r2SCAN+rVV10 run on triclinic RbNa₂NbBr₈ (P1̄) finished: Rb 4p electron count per atom (filled states) = 6.0, occupied Rb 4p band centre relative to the VBM = -9.58 eV, Nb 4d electron count per atom (filled states) = 3.6, Br 4p electron count per atom (filled states) = 5.4, occupied Br 4p band centre relative to the VBM = -1.92 eV
r2SCAN+rVV10 run on triclinic C₂H₇O₂N₃ (P1̄) finished: elastic tensor component C44 = 11.9 GPa, elastic tensor component C55 = 11.8 GPa, elastic tensor component C66 = 19.4 GPa, elastic tensor component C14 = -1.1 GPa, elastic tensor component C15 = 0.3 GPa, elastic tensor component C16 = 4.0 GPa
r2SCAN meta-GGA run on orthorhombic Nb₂IrPd₂ (Immm) finished: formation energy from the elements = -0.5 eV atom⁻¹
r2SCAN+rVV10 run on triclinic Na₂SiO₂(OH)₂·4H₂O (P1̄) finished: formation energy from the elements = -1.5 eV atom⁻¹ [measured: formation enthalpy -720 kcal/mol for Na2SiO3(H2O)5, or -1.487 eV/atom (298 K)]
r2SCAN meta-GGA run on hexagonal ZnTi₄N₃ (P6₃/mmc) finished: density of states at the Fermi energy = 0.53 per eV per atom
r2SCAN+U run on cubic Cu₅FeO₈ (F4̄3m) finished: mean Bader atomic volume of copper = 8.4 Å³, mean Bader atomic volume of iron = 9.5 Å³, mean Bader atomic volume of oxygen = 11.2 Å³
r2SCAN meta-GGA run on orthorhombic Sc₅Rh₆Zn (Immm) finished: resistivity–mean free path product along the worst axis = 21.1 ×10⁻¹⁶ Ω m²
r2SCAN meta-GGA run on hexagonal TiNbAlC (P6₃mc) finished: small-sphere absorption in water over the 400–700 nm range = 12 μm²/μm³, small-sphere absorption in water over the 700–1350 nm range = 5.3 μm²/μm³
r2SCAN meta-GGA run on BaAcNpO6 (P-31c) finished: formation energy from the elements = -3.1 eV atom⁻¹
r2SCAN meta-GGA run on Pt2CuAg (R-3m) finished: ε_2^inter(3 eV) = 10, ε_2^inter(5 eV) = 5.2
r2SCAN meta-GGA run on orthorhombic niobium digermanide (Fddd) finished: calculated bandgap = 0.0 eV [measured: NbGe2 (P6222): band gap 0 eV (a metal, no gap)]
r2SCAN shifted to the HSE06 gap with spin–orbit coupling run on tetragonal K₄TlF₅ (I4/m) finished: n(0) = 1.56, electronic contribution to the dielectric constant = 2.43, refractive index at 589 nm = 1.58, Δn (long-wavelength limit) = 0.017, birefringence (λ = 589 nm) = 0.022, Abbe's number = 33
r2SCAN meta-GGA run on Co8Ga (I4/mmm) (remark: metallic, and in good metals electrons carry most of the heat) finished: bulk modulus divided by modulus of rigidity = 2.19, P-wave velocity V_P = 5.94 km s⁻¹, transverse acoustic velocity = 3.16 km s⁻¹, average sound velocity = 3.54 km s⁻¹, characteristic Debye temperature Θ = 472 K, minimum phonon thermal conductivity = 1.4 W/(m K)
r2SCAN+rVV10 run on trigonal CsUTaS₆ (P312) finished: distance to the convex hull = 107 meV atom⁻¹, cohesive energy per atom = 5.01 eV atom⁻¹, density = 4.35 g/cm³, formation energy with SOC = -1.296 eV atom⁻¹
HSE06 hybrid DFT run on triclinic C₆H₁₈FeHgN₄Sb₂Se₅ (P1̄) finished: calculated smallest valence-to-conduction band separation at the same k-point = 2.19 eV, calculated electronic band gap E_g with SOC included = 2.18 eV
r2SCAN meta-GGA run on half-Heusler YPdSb finished: elastic shear modulus = 47.6 GPa, elastic modulus (E) = 123 GPa, Poisson coefficient = 0.29, density = 7.41 g/cm³, modulus of hydrostatic compression = 95.6 GPa, universal anisotropy factor A_U = 0.02